SevenNet-0 (machine-learned potential) run on ZrWC (space group P3m1) finished: B0 = 244 GPa
GGA-PBE run on rock-salt YSb (space group Fm-3m) finished: average volume per atom = 29.7 Å³ per atom; vs measured: volume 29.28 Å³/atom (diffraction)